Within PBEsol, orthorhombic thallium lead iodide (Cmcm) is found to have a V/N of 39.7 Å3/atom. When it is measured, the volume is 40.81 Å³/atom (diffraction).
aluminum antimonide was studied in PET-MAD-S 1.6+D3(BJ) (machine-learned potential), where its V/N equals 29.1 Å3/atom. When it is measured, the volume is 28.86 Å³/atom (diffraction).
monoclinic VW₂Si₆ (C2/m) was studied in r²SCAN, where its V/N equals 13.1 Å3/atom.
Within non-SCC DFTB (tight binding), alpha-cristobalite SiO2 (P41212) is found to have a V/N of 13.5 Å3/atom. Measurements on it find a volume of 14.11 Å³/atom (10 K, diffraction).
Within MACE-MPA-0+D3(BJ) (machine-learned potential), monoclinic HfSeS (Cm) is found to have a V/N of 22.7 Å3/atom.
monoclinic KLiIBr (Cm) was studied in PET-MAD-S 1.6 (machine-learned potential), where its V/N equals 31.0 Å3/atom.
Hf2SnGeO8 (I-4m2) was studied in MACE-MPA-0+D3(BJ) (machine-learned potential), where its V/N equals 12.5 Å3/atom.
cubic Na₃LiH₄ (Pm3̄m) was studied in PBE, where its V/N equals 12.9 Å3/atom.
Within PET-OMAD-S (machine-learned potential), trigonal Ta₃NbV₂N₆ (P321) is found to have a V/N of 10.6 Å3/atom.
Within PBEsol, L12 AuPd₃ (Pm3̄m) is found to have a V/N of 15.1 Å3/atom.
Within PET-OMat-S (machine-learned potential), monoclinic Ge₄Bi₃SbSe₁₀ (Pm) is found to have a V/N of 28.3 Å3/atom.
Within PET-OMat-S (machine-learned potential), monoclinic iridium ditelluride (C2/m) is found to have a V/N of 24.7 Å3/atom. As measured, IrTe2 (C2) has a volume of 23.77 Å³/atom (100 K, diffraction).
Within rev-vdW-DF2, alpha-germanium selenide is found to have a V/N of 23.6 Å3/atom. Measurements on it find a volume of 22.57 Å³/atom (diffraction).
In8Te2Se3S3 (P3m1) was studied in LDA, where its V/N equals 28.3 Å3/atom.
cubic TiPtSi (F4̄3m) was studied in PBE, where its V/N equals 17.1 Å3/atom.
Within PET-OMAD-S (machine-learned potential), Be10HfZr (P6/mmm) is found to have a V/N of 10.1 Å3/atom.